Simulation summary

Within DFT-PBE, a film with its surfaces parallel to the (001) planes of cesium iodide (about 8 Å thick, with K for the outermost Cs) is found to have a calculated bandgap energy of 3.75 eV. triclinic ordered Sn0.25Si0.25Ge0.5O2 [#2] was studied in PBEsol0, where its calculated bandgap energy equals 3.62 eV. Within PBE0@PBE, a 2D form of monoclinic ordered W0.5Mo0.5SSe [#8] (1 layer) is found to have a calculated bandgap energy of 2.73 eV. In experiments on W0.5Mo0.5SSe (alloy, P63/mmc), the optical gap is 1.74 eV (nanostructure, UV-Vis absorbance). a tetragonal ordered Hf0.5Zr0.5O2(110) slab [#88] (3.6 Å film) was studied in WC, where its calculated bandgap energy equals 3.65 eV. Within r2SCAN+rVV10, monoclinic ordered Hf0.5Ti0.5S3 [#6] is found to have a calculated bandgap energy of 0.83 eV. a monoclinic PtPdTe4(010) slab [#14] (9.9 Å film) was studied in DFT-HSE06, where its calculated bandgap energy equals 0.00 eV. The (010) surface of Al2O3 [Pnnm] (14.6 Å film) was studied in HSE06@PBE, where its calculated bandgap energy equals 4.94 eV. In the lab, bulk Al2O3 (sapphire, R-3c) shows a band gap of 8.86 eV (perpendicular orientation). Within revPBE, monoclinic Y3AlO6 [#8] is found to have a calculated bandgap energy of 3.98 eV.